Calculated properties

Within LDA, sudburyite (PdSb) in P63/mmc is found to have a cell parameter a of 4.060 Å, a cell parameter along the c axis of 5.537 Å, a density ρ of 9.589 g/cm^3, a mean distance to the closest neighbouring atom of 2.722 Å and a closest atom–atom distance of 2.722 Å. Experiment gives PdSb (P63/mmc) a = 4.076, c = 5.594 Å (hP4, X-ray diffraction) and a density of 9.37 g/cm³ (sudburyite).

Within RPBE+D3, a (0 0 1)-oriented PbGe5 surface in C2/m (9.8 Å thick film) (remark: doubtful: it includes the strain energy of another functional's geometry) is found to have a surface formation energy of 0.86 J/m2.

Ga replacing Ge (GaGe) (site 1 of 2) in ordered Ge0.2Si0.8 in R3m (25% Ga doping) was studied in PBEsol, where its cell parameter a equals 3.865 Å, its cell parameter along the c axis equals 47.70 Å, its average distance from the dopant site to its 4 nearest neighbors equals 2.418 Å and its lattice volume change on a per-atom basis equals 0.210 %.

diamond-cubic Ge in Fd-3m was studied in PBEsol, where its cell volume per atom equals 22.9 Å³ per atom. Experiment gives Ge (Fd-3m) a volume of 22.64 Å³/atom (298 K, diffraction).

Within PBEsol, the (100) surface of GaSbP2 in Ima2 (9.6 Å film) is found to have a work function of 4.93 eV.

Pb substituting for Ga in GaAlO3 in R32 (1 in 8) was studied in PBE, where its cell parameter a equals 5.014 Å, its cell parameter along the c axis equals 13.46 Å, its average distance from the dopant site to its 6 nearest neighbors equals 2.288 Å and its lattice volume change on a per-atom basis equals 3.725 %.

N replacing O (NO) (site 3 of 4) in ordered Sn0.5Si0.5O2 in Pc (6.25% N doping) was studied in r2SCAN (remark: doubtful), where its highest spin moment of any atom equals 0.608 μB.

ordered CdSe0.5S0.25Te0.25 in Pm was studied in PBEsol (remark: doubtful), where its hole effective mass (harmonic mean over directions) equals 0.145 m_e.

ThY in P4/mmm was studied in optB88-vdW, where its DOS near EF (about ±0.4 eV) equals 1.460 states/eV per atom.

Within LDA, the (111) surface of Fe3Ge in Pm-3m (8.4 Å film) is found to have a calculated E_gap of 0.00 eV.

a (0001)-oriented Ag3Au surface in P63/mmc (4.7 Å thick film) was studied in PBEsol, where its calculated E_gap equals 0.00 eV.

Within revTPSS, a neutral Sr monovacancy (VSr) in antiferrodistortive TiSrO3 (40-atom supercell, elemental reference states) (remark: doubtful: it includes the strain energy of another functional's geometry) is found to have a formation enthalpy of 8.86 eV.